C23H12F3NO6S4 (P-1): calculated and measured properties

### Volume
| source | value | notes |
|---|---|---|
| rVV10 | 11.12 Å³/atom | calculated |
| PET-OMat-S+D3(BJ) (machine-learned potential) | 11.25 Å³/atom | calculated |
| lab | 12.19 Å³/atom | 300 K, diffraction |